Highest zone-center phonon (calculated without LO-TO splitting), by material and method

chalcopyrite CuGaSe2 (I-42d). Calculations give 229.9 cm⁻¹ with DFT (PBE), 252.4 cm⁻¹ with DFT-LDA and 243.3 cm⁻¹ with DFT (PBEsol). In the lab it is 273 cm⁻¹ (chalcopyrite, single crystal, E mode, Raman) and 257 cm⁻¹ (polarised infrared reflectivity).

C10H10Fe (P21/c). Calculations give 3247 cm⁻¹ with r²SCAN+D3(BJ), 3162 cm⁻¹ with rVV10 and 3278 cm⁻¹ with HSE06+D3(BJ). In the lab it is 3101 cm⁻¹ (single crystal, 295 K, ATR-FTIR) and 3105 cm⁻¹ (powder, 295 K, FTIR in KBr pellet).

α-NaNH2. Calculations give 3457 cm⁻¹ with r2SCAN meta-GGA and 3351 cm⁻¹ with DFT (PBEsol). Measurements give 3261 cm⁻¹ (powder, 295 K, Raman spectroscopy) and 3258 cm⁻¹ (powder, 295 K, Raman spectroscopy).

CoCN2 (P63/mmc). Calculations give 2178 cm⁻¹ with r2SCAN meta-GGA. Measurements give 2090 cm⁻¹ (powder, infrared absorption in KBr).

scheelite-type SrMoO4 (I41/a). Calculations give 933 cm⁻¹ with HSE06 hybrid DFT, 872 cm⁻¹ with DFT (PBE) and 934 cm⁻¹ with PBE0. Measurements give 886 cm⁻¹ (powder, FT-Raman), 888 cm⁻¹ (spontaneous Raman) and 887 cm⁻¹ (powder, Raman).

double perovskite Ca2MgWO6. Calculations give 832 cm⁻¹ with r2SCAN meta-GGA and 850 cm⁻¹ with HSE06 hybrid DFT. Experiment gives 836 cm⁻¹ (powder, Raman).

Ba3CoNb2O9 (P-3m1). Calculations give 785 cm⁻¹ with r²SCAN+U and 738.7 cm⁻¹ with PET-OMat-S (machine-learned potential). In the lab it is 780 cm⁻¹ (polycrystal, Raman).

KCd(CO3)F (P-6m2). Calculations give 1415 cm⁻¹ with DFT (PBE) and 1469 cm⁻¹ with r2SCAN meta-GGA. Measurements give 1432 cm⁻¹ (powder, FTIR absorption in KBr).

mazorite (Ba3(PO4)2). Calculations give 1045 cm⁻¹ with r2SCAN meta-GGA, 1021 cm⁻¹ with DFT (PBEsol) and 1049 cm⁻¹ with r²SCAN+D3(BJ)-ATM. In the lab it is 1043 cm⁻¹ (powder, Raman).

NaNO2 (Imm2). Calculations give 1314 cm⁻¹ with DFT (PBE), 1429 cm⁻¹ with PBE0 and 1428 cm⁻¹ with HSE06 hybrid DFT. In the lab it is 1320 cm⁻¹ (ferroelectric, 298 K, A1 internal mode nu1, only TO modes listed) and 1327 cm⁻¹ (powder, Raman).

AuSbTe (C2/c). Calculations give 166.4 cm⁻¹ with r2SCAN meta-GGA, 161.9 cm⁻¹ with DFT (PBEsol) and 150.5 cm⁻¹ with PET-OMat-S (machine-learned potential). In the lab it is 159 cm⁻¹ (micro-Raman).

rhombohedral Sb2Te3 (R-3m). Calculations give 166.7 cm⁻¹ with DFT-LDA, 164 cm⁻¹ with DFT (PBE) and 178 cm⁻¹ with HSE06 hybrid DFT. In the lab it is 165 cm⁻¹ (rhombohedral, Raman spectroscopy), 165.3 cm⁻¹ (rhombohedral layered tetradymite type, single crystal, 300 K, Raman spectroscopy) and 166.4 cm⁻¹ (Raman).